Calculated properties

| Formula | Symmetry | Case | lab value | Functional | Remark | Volume [Å³ per atom] |
|---|---|---|---|---|---|---|
| NiNb$_2$O$_6$ | #136 | - | NiNb2O6 (Pbcn): volume 11.16 Å³/atom (diffraction) | GGA-PBEsol | - | 11 |
| Ti$_3$CN$_2$ | #71 | - | - | GGA-PBEsol | - | 9 |
| Ti$_6$AlSiC$_4$ | #187 | (0001) plane strained biaxially by +3% | - | PET-OMAD-S (machine-learned potential) | - | 13 |
| Ba$_2$HfMnO$_6$ | #123 | - | - | GGA-PBE | not the ground state | 14 |
| delta-GaSe | P63mc | -0.5% uniaxial strain along [11-20] | unstrained GaSe (P63mc): volume 24.41 Å³/atom (diffraction) | r²SCAN+D3(BJ) | - | 24 |
| TiTaNbC$_3$ | #107 | - | - | r²SCAN | - | 11 |
| Sr$_2$Cu$_2$SiGe | #25 | (001) plane strained biaxially by -2% | - | PET-MAD-S 1.6 (machine-learned potential) | - | 22 |
| SiO2 | Fd-3m | at 1.5 GPa | SiO2 (Fd-3m) at ambient pressure: volume 15.04 Å³/atom (diffraction) | Tersoff (force field) | - | 18 |
| Sr$_2$NbPbO$_6$ | #123 | - | - | GGA-PBEsol | - | 15 |
| Ag$_2$CuSn | #156 | P = 8 GPa | - | LDA | - | 16 |
| rock-salt ZrC | Fm-3m | - | volume 12.98 Å³/atom (298 K, diffraction) | LDA | - | 12 |
| ZnMgFeH$_6$ | #216 | - | - | MACE-MPA-0+D3(BJ) (machine-learned potential) | - | 7 |
| ordered Ge$_{0.5}$Si$_{2.5}$N$_4$ | #6 | uniaxial [001] strain of +1.2% | - | GFN1-xTB (tight binding) | - | 12 |
| ordered Sn$_{0.25}$Ge$_{0.75}$ | #164 | (0001) plane strained biaxially by +3% | - | GGA-PBE | - | 28 |
| LuSc2AlN4 | I-4m2 | - | - | GGA-PBE | - | 11 |
| Cd$_2$HgS$_2$Se | #156 | P = 2 GPa | - | SevenNet-0+D3(BJ) (machine-learned potential) | - | 26 |